Simulation summary

compound & method & cell volume per atom [A^3/atom] & expt. \\
\hline
wurtzite MgS & GGA-PBE & 23.0 & MgS (Fm-3m): volume = 17.61 Å³/atom (diffraction) \\